First-principles data

Formula & Space group & System & Theory & Remark & Result & measured \\
\hline
SnO & Pca21 & at 2 GPa & r²SCAN+rVV10 & - & lattice parameter along the a axis 5.216 Å; b-axis length 5.459 Å; cell length c 4.945 Å; density ρ 6.354 g/cm^3; avg. NN distance rNN 2.098 Å; shortest bond length from Sn to its first coordination sphere 2.098 Å & SnO (P4/nmm) at ambient pressure: density = 6.45 g/cm³ (given as specific gravity) \\
ordered MgS0.5Se0.5 & R-3m & - & optB88-vdW & - & mean atomic volume 19.6 Å³/atom & - \\
LaZrPd2 & P4/mmm & - & GGA-PBEsol & without LO-TO splitting & top zone-centre optical mode 178 cm^-1 & - \\
Fe2Sb2O7 & C2/m & - & PET-OMat-S (machine-learned potential) & not the ground state; doubtful: it relaxed to a cell whose proportions differ from the given one's by over 8% & lowest optical phonon frequency at Γ (imaginary shown as negative) 34.87 cm^-1 & - \\
CrPb2O4 & I4/mmm & - & DFT-LDA & - & magnetization M 0.28 μ_B/atom & - \\
NaNbO3 & P4mm & - & HSE & - & computed Eg^dir 4.031 eV & NaNbO3 (Pbcm): smallest direct gap = 4.45 eV (295 K, spectroscopic ellipsometry) \\
ZrMgN2 & R-3m & under biaxial strain of -2% in the (0001) plane & GGA-PBEsol & - & mean atomic volume 11.0 Å³/atom & - \\
NaN3 & I4/mcm & - & r²SCAN & - & computed Eg^dir 4.143 eV & - \\
TlHBr & Immm & - & AFQMC & - & E_coh 2.631 eV per atom & - \\
AgCsO2 & C2/c & - & r²SCAN & - & mean atomic volume 24.6 Å³/atom & - \\
ZrTi4VN6 & P3m1 & - & PET-OMAD-S (machine-learned potential) & - & mean atomic volume 9.5 Å³/atom & - \\
ordered In0.5Al0.5S & Ima2 & - & r²SCAN & - & E_f -0.96 eV per atom & - \\
Ir4CaSrGe4 & Cmmm & under biaxial strain of +1% in the (001) plane & r²SCAN & - & distance from germanium to the furthest atom in its first coordination sphere 2.779 Å; ε⊥ (normal to the (001) plane) -0.455 % & - \\
LiS8 & P-1 & - & HISS & - & density of states N(E) averaged over approximately EF ± 0.2 eV 0.224 states/eV per atom & - \\
GaKSe2 & C2/c & under biaxial strain of +1.6% in the (001) plane & HSE & - & computed Eg^dir 3.437 eV & - \\
RuMo2V3 & P4/mmm & - & GGA-PBEsol & - & stiffness matrix element C33 441.7 GPa; stiffness matrix element C44 62.92 GPa; Drude plasma energy ħω_p averaged over directions 6.293 eV; bare in-plane plasma frequency ωp,ab 6.530 eV; c-axis Drude plasma frequency 5.791 eV; direction-averaged ρλ 7.248 10⁻¹⁶ Ω m² & - \\
La2Ga2O2Se3S & Pmc21 & - & SevenNet-0 (machine-learned potential) & - & E_f -1.80 eV per atom & - \\
FeLiCl6 & P-1 & - & r²SCAN & - & magnetization M 0.00 μ_B/atom & - \\
RbK4AuAs2 & R-3m & - & GGA-PBEsol & - & CBM effective mass 0.21 m_e & - \\
Y2Ag2Se3S & Cm & - & r²SCAN & - & lowest optical phonon frequency at Γ (imaginary shown as negative) 40.98 cm^-1; mean electronic dielectric constant ε∞ 6.776; polarization-averaged long-wavelength refractive index 2.603 & - \\
PbCdK2O4 & I-42m & - & HSE & - & computed Eg^dir 2.458 eV & - \\
Sn3Si5GeC3 & Cm & under biaxial strain of -1.5% in the (001) plane & HSE & - & computed energy band gap 0.31 eV & - \\
C6N4 & P21/c & at 0.5 GPa & HSEsol & - & computed energy band gap 2.93 eV & - \\
K2CdSiS3Te & Cm & on the lattice of Ag2CdSiS3Te & GGA-PBEsol & without LO-TO splitting & top zone-centre optical mode 585 cm^-1 & - \\
PtFe7 & Im-3m & - & SevenNet-0 (machine-learned potential) & - & incompressibility 161 GPa & - \\
YTlSSe & P-6m2 & - & optB88-vdW & - & mean atomic volume 27.7 Å³/atom & - \\
Zn3BeSe4 & I-42m & - & GGA-PBEsol & without LO-TO splitting & top zone-centre optical mode 480 cm^-1 & - \\
Sr2CaMg3 & P4/mmm & - & r²SCAN & - & basal-plane ρe-ph at 300 K 16.11 uOhm cm; phonon contribution to the c-axis resistivity at 300 K 17.39 uOhm cm; electron-phonon mass enhancement parameter λ 0.317; conduction-electron mean free path at 300 K 8.999 nm & - \\
MnCd2S3 & P63mc & under biaxial strain of +3% in the (11-20) plane & GGA-PBEsol & not the ground state; without LO-TO splitting & top zone-centre optical mode 311 cm^-1 & - \\
Al5Ti & C2/m & - & r²SCAN & - & mean bond length between the Ti site and its 12 nearest neighbours 2.825 Å & - \\
bromellite (beryllium oxide) & - & - & WC & - & E − EZB -7.10 meV atom⁻¹ & - \\
Sr4Ti3O10 & I4/mmm & - & r²SCAN & - & lattice parameter along the a axis 3.905 Å; cell length c 28.14 Å; density ρ 5.062 g/cm^3; avg. NN distance rNN 2.107 Å; shortest bond length from O to its first coordination sphere 1.946 Å; distance from oxygen to the furthest atom in its first coordination sphere 1.989 Å & a = 3.9 Å (Ruddlesden-Popper n=3) \\